First-principles data

Fe<sub>3</sub>Co<sub>2</sub>Pd(100) [Cmmm, orthorhombic], 8.0 Å film by GGA-PBE -> electronic density of states near the Fermi level (within about 0.2 eV) 0.904 states/eV per atom, spin polarisation near the Fermi level -68.02 %, largest on-site spin moment 3.050 μB
Sn<sub>4</sub>S<sub>5</sub>Se<sub>3</sub> [P1, triclinic], neutral point defect S<sub>i</sub>, 24-atom cell by PBEsol+D3 -> calculated largest gap near E<sub>F</sub> 0.246 eV, calculated occupied-unoccupied gap 0.000 eV; vs experimental value: undoped SnS1.25Se0.75 (alloy, P-3m1): optical gap = 1.71 eV (300 K, piezoreflectance)